| crystal | space group | system | theory | remark | result | experiment |
|---|---|---|---|---|---|---|
| tetragonal Ge₅C | I-4m2 | neutral Hᵢ defect, 30 atoms per supercell | DFT (r2SCAN) | - | density of electronic states g(E) within roughly 0.4 eV on either side of the Fermi level 0.150 states/eV per atom | - |
| tetragonal NiCu₂Zn | P4/mmm | neutral Cu_Zn defect, -1.6% biaxial strain in the (001) plane, 32-atom supercell | DFT (PBEsol) | - | average outward breathing displacement of the defect's nearest neighbours -0.013 Å; largest displacement of a host atom 0.020 Å | - |
| hexagonal In₃N₂As | P6₃mc | - | DFT (PBE) | - | cell parameter a 3.779 Å; unit cell dimension c 19.34 Å | - |
| paraelectric SbSI | Pnma | - | r2SCAN+D3(BJ) | - | calculated width of the largest electronic gap close to EF 1.893 eV; calculated energy of the lowest unoccupied state relative to the highest occupied state 1.893 eV | band gap = 1.89 eV (paraelectric orthorhombic Pnma, single crystal, 300 K, optical absorption spectroscopy) |
| Ba3P4 | Fdd2 | (010) surface, 4.6 Å film | DFT (r2SCAN) | - | VBM depth below vacuum 2.75 eV | - |
| rhombohedral K₃Au₃Sb₂ | R-3m | Ge_Sb defect, 1 out of 8 | DFT (PBE) | doubtful | substitutional energy 1.03 eV | - |
| trigonal TaC | P3m1 | neutral V_Ta defect (site 1 of 5), 30-site supercell, μ_C at the C-rich limit | PET-MAD-S 1.6 (machine-learned potential) | - | formation energy E_f 3.60 eV | - |
| CuAu7 | Fm-3m | - | revPBE | - | density of electronic states g(E) within roughly 0.4 eV on either side of the Fermi level 0.300 states/eV per atom | - |